[HSE06+D3] hexagonal N [P6_3/mmc, No. 194]: calculated band gap = 9.24 eV; vs experimental value: N2 (Pa-3): optical gap = 8.5 eV (film, 6 K, VUV absorption)
[vdW-DF-cx] CaCdC4N4S4 [C2] (remark: doubtful: it includes the strain energy of another functional's geometry): energy of formation = -0.18 eV/atom
[rev-vdW-DF2] Sn2TiS6 [C2/m]: energy of formation = -0.77 eV/atom
[DFT-PBEsol] hexagonal HfAgIn [P6_3/mmc, No. 194]: energy of formation = -0.13 eV/atom